We ran HISS on an atomically thin sheet of ordered Hf0.5Ti0.5PtSe4 in #5 (2 ML) (remark: doubtful: the cells may differ in a second way, such as a distortion that only some of them made, so their differences needn't come from the stated change) and found that its ionization potential is 6.2 eV.

When TiRu5Al4 in #123 is calculated with r²SCAN, the DOS near E_F (about ±0.2 eV) is 0.688 states/eV per atom.

When the (10-10) facet of lithium hexafluoroantimonate(V) in #148 (4.5 Å thick) is calculated with r²SCAN, the mean nearest-neighbour distance is 1.822 angstrom and the separation of the film's two opposite outermost atomic planes is 6.708 angstrom.

When the Pt_Zr defect in tetragonal zirconium oxide (site fraction 1/16) is calculated with HSE, the computed widest band gap in the vicinity of the Fermi level is 4.099 eV and the computed E_gap (HOMO-LUMO) is 4.099 eV. Experimentally, undoped ZrO2 (tetragonal, P42/nmc) has a band gap of 5.8 eV.

We ran LDA on the In_i^0 defect in Co3In2O8 in #12 (relative to the pure elements, supercell of 26 atoms) (remark: doubtful: it includes the strain energy of another functional's geometry) and found that its defect formation energy is 1.7 eV.

We ran GGA-PBEsol on the V_Nb^0 defect (site 3 of 3) in Nb2TiC3 in #12 (36-atom supercell) and found that its DOS near E_F (about ±0.4 eV) is 0.296 states/eV per atom.

When AIS (100) in #31 (8.2 Å thick) is calculated with r2SCAN+D4, the surface energy σ is 0.4 J m⁻².

We ran r2SCAN+SOC on the V_In^0 defect (site 2 of 3) in CaAg6In6 in #12 (relative to the pure elements, supercell of 26 atoms) (remark: doubtful: it includes the strain energy of another functional's geometry) and found that its defect formation energy is 1.0 eV.

When Ru2BiO6 in #162 is calculated with MACE-MPA-0 (machine-learned potential), the Hill shear modulus is 35.29 GPa, the Hill-averaged Young's modulus is 93.95 GPa, the second-order elastic constant C11 is 160.4 GPa, the second-order elastic constant C12 is 87.26 GPa, the second-order elastic constant C13 is 69.25 GPa and the second-order elastic constant C33 is 99.50 GPa.

We ran r2SCAN+rVV10 on Hf3Te2 in I4/mmm and found that its lattice constant a is 3.684 angstrom and its unit cell dimension c is 18.24 angstrom. Experimentally, Hf3Te2 (I4/mmm) has a = 3.684, c = 17.901 Å (cell quoted from ICSD entry 75936).

When MoTlO4 in Cmmm is calculated with AM05 (remark: doubtful: it relaxed to a cell whose proportions differ from the given one's by over 8%), the magnetic moment per atom is 0.0 μB per atom.

When TaRhCoZn in F-43m is calculated with r²SCAN, the magnetic moment per atom is 0.3 μB per atom.

We ran HSE on the F_O defect (site 2 of 6) in MgScTaO5 in #38 (site fraction 1/30) and found that its energy of substitution is 1.9 eV.

We ran HSE on AgSbS (100) in #62 (12.3 Å thick) and found that its mean nearest-neighbour distance is 2.450 angstrom, its separation of the film's two opposite outermost atomic planes is 10.52 angstrom and its minimum interatomic distance is 2.407 angstrom.

We ran HSE12s on the Ni_B defect in copper(I) tetracyanoborate in #215 (site fraction 1/4) and found that its computed widest band gap in the vicinity of the Fermi level is 3.789 eV, its computed E_gap (HOMO-LUMO) is 0.000 eV, its total spin magnetic moment of the cell is 1 Bohr magnetons and its largest local spin magnetic moment μ_spin is 0.250 Bohr magnetons.

We ran GGA-PBEsol on Sc6BiO12 in #148 and found that its DOS near E_F (about ±0.4 eV) is 0.562 states/eV per atom, its Hill shear modulus is 59.74 GPa, its Hill-averaged Young's modulus is 159.0 GPa, its second-order elastic constant C11 is 236.6 GPa, its second-order elastic constant C12 is 133.3 GPa and its second-order elastic constant C13 is 100.6 GPa.

We ran r2SCAN+SOC on 1T-zirconium(IV) telluride in #164 (remark: doubtful) and found that its DOS near E_F (about ±0.4 eV) is 0.252 states/eV per atom.

We ran GGA-PBEsol on the (001) surface of Pt6NiZn2 in Fmmm (11.7 Å film) and found that its mean nearest-neighbour distance is 2.606 angstrom, its separation of the film's two opposite outermost atomic planes is 9.862 angstrom and its minimum interatomic distance is 2.588 angstrom.

We ran r²SCAN on B-V2O5 in C2/c and found that its cell volume per atom is 10 Å^3/atom. In the lab, V2O5 (Pmmn) shows a volume of 12.80 Å³/atom (292 K, diffraction).

When the Mn_V defect in CsCl-type VRu (25% Mn doping) is calculated with r²SCAN (remark: doubtful: the cells may be in different spin or electronic states, so their differences needn't come from the stated change), the lattice constant a is 2.993 angstrom, the doped-site bond distance d_avg, averaged over the 8 nearest neighbours is 2.592 angstrom and the atomic volume change ΔΩ/Ω_0 is 0.682 %.

We ran r2SCAN+SOC on a neutral Ca-on-Au antisite in CaMg2Au2 in P4/mmm (30-atom cell, from the pure elements) (remark: doubtful: it includes the strain energy of another functional's geometry) and found that its defect formation energy is 2.0 eV.

We ran HSE on Ba4ScBi3O12 in #229 and found that its DOS near E_F (about ±0.4 eV) is 0.124 states/eV per atom.

We ran PET-OMat-S (machine-learned potential) on ordered Mg0.5Zn0.5S0.5Se0.5 in #6 and found that its cell volume per atom is 23 Å^3/atom.

We ran r²SCAN on WNi6Ga in P4/mmm and found that its cell volume per atom is 11 Å^3/atom.

When Ca3Zn4 (010) in #71 (6.6 Å thick) is calculated with r²SCAN, the mean nearest-neighbour distance is 2.786 angstrom, the separation of the film's two opposite outermost atomic planes is 4.447 angstrom and the minimum interatomic distance is 2.484 angstrom.

When the (101) surface of Ag3Cu7 in P4/mmm (8.4 Å film) is calculated with r²SCAN, the mean nearest-neighbour distance is 2.522 angstrom, the separation of the film's two opposite outermost atomic planes is 7.854 angstrom and the minimum interatomic distance is 2.385 angstrom.

We ran r²SCAN on the Zn_Ni defect (site 1 of 4) in Ni9In2Sn in #123 (site fraction 1/36) and found that its DOS near E_F (about ±0.4 eV) is 0.707 states/eV per atom, its spin polarization near the Fermi level is -36.75 %, its total spin magnetic moment of the cell is 6.576 Bohr magnetons and its largest local spin magnetic moment μ_spin is 0.373 Bohr magnetons.

We ran r²SCAN on a (100)-cut slab of MnPd2Ga (t_film ≈ 8 Å, surface ∥ parent {110}_tet) (remark: doubtful) and found that its DOS near E_F (about ±0.2 eV) is 0.431 states/eV per atom and its spin polarization near the Fermi level is -13.88 %.

When the Ru_Au defect in gold in #225 (site fraction 1/27) is calculated with r²SCAN, the lattice constant a is 4.112 angstrom, the doped-site bond distance d_avg, averaged over the 12 nearest neighbours is 2.877 angstrom and the atomic volume change ΔΩ/Ω_0 is -0.779 %.

We ran GGA-PBEsol on the V_O^0 defect (site 7 of 8) in ordered Zr0.5Ti0.5GeO4 in #8 (36-atom supercell) and found that its average outward relaxation of the first-neighbor shell around the defect is 0.090 angstrom and its largest displacement magnitude among host-lattice atoms is 1.481 angstrom.

When LaAuGaAl2 in #44 is calculated with HSE, the computed E_gap is 0.0 eV.

When the Li_i^0 defect in BaMg2As2 in #139 (45-atom supercell) is calculated with r²SCAN, the computed widest band gap in the vicinity of the Fermi level is 0.967 eV and the computed E_gap (HOMO-LUMO) is 0.000 eV.